Simulation summary

According to DFT-PBEsol, rhombohedral ScIn2GaN4 (space group R-3m, #166) has a lattice constant a of 3.198 Å, a lattice constant c of 31.05 Å, a density of 7.255 g/cm³ and a mean distance to the nearest neighbour of 2.228 Å.
According to DFT-PBEsol, cubic K2NiF6 (space group Fm-3m, #225) has a density of 3.175 g/cm³, a mean distance to the nearest neighbour of 2.025 Å, a lattice constant a of 8.066 Å and a mean distance from the K site to its 12 nearest neighbours of 2.861 Å. In the lab, it shows a = 8.124 Å (K2PtCl6 type).
According to DFT (LDA), rhombohedral BaTiO3 (+3% uniaxial deformation along [0001], cell otherwise fixed) has a mean electron effective mass of 1.06 m_e. Experiment gives BaTiO3 (P4mm) an electron mass of 6.5 m_e (n-type).
At the PBEsol+D3(BJ) level, rock-salt MgS (space group Fm-3m, #225) shows an elastic Debye temperature of 604.1 K.
According to revTPSS, zinc-blende CdS (space group F-43m, #216) (ε_biax = -3.6% in the (001) plane, all other strains zero) has a mean electron effective mass of 0.14 m_e. Measurements on unstrained CdS (P63mc) find an electron mass of 0.2 m_e (300 K).
At the DFT-PBE level, B2AsSb (space group P-4m2) shows a volume of 16 Å³/atom.
According to PBEsol+D3, fluorite CdF2 has a lowest optical phonon at the zone centre (negative if imaginary) of 222.9 cm⁻¹.
At the DFT (LDA) level, BaGe2 (space group P-3m1) shows a lowest optical phonon at the zone centre (negative if imaginary) of 107.2 cm⁻¹.
At the PET-OMAD-S+D3(BJ) (machine-learned potential) level, tetragonal BAl2As2Sb (space group I-4m2, #119) shows a formation energy of 0.1 eV/atom.
At the DFT-PBEsol level, ω-Ti (ε_[1-100] = +1%, uniaxial) shows a phonon-limited resistivity at 300 K of 53 μΩ cm. As measured, unstrained Ti (α, hcp, P63/mmc) has a resistivity of 42 μΩ cm (293 K).
According to DFT (r2SCAN), hexagonal CoTe (space group P6_3/mmc, #194) has a phonon-limited resistivity at 300 K of 21 μΩ cm.
At the DFT-PBE level, hexagonal VN (space group P-6m2, #187) (in the unit cell of TaN) shows a bulk modulus of 92 GPa. Experimentally, VN (Fm-3m) has a bulk modulus of 267.7 GPa (film, from elastic constants measured by line-focus acoustic microscopy).
According to DFT-PBEsol, Ti2CGa MAX phase (space group P6_3/mmc, #194) has a volume of 13 Å³/atom.
At the HSE06@PBE level, CsBr2F (space group P4/mmm) (+2% biaxial strain in the (001) plane) shows a calculated smallest direct gap of 3.201 eV.
At the PBEsol on HSE06 bands with spin–orbit coupling level, 2H-SiC (space group P6_3mc, #186) (remark: doubtful) shows an electron mobility at 300 K (in the basal plane) of 1313 cm²/(V s). As measured, SiC (6H, P63mc) has an electron mobility of 400 cm²/(V s) (in the basal plane).
At the DFT-PBEsol level, zircon-type LuPO4 (space group I4_1/amd, #141) (external pressure of 6 GPa) shows a calculated band gap of 6.2 eV. In experiments on LuPO4 (I41/amd) at ambient pressure, the optical gap is 8.6 eV (host exciton creation energy).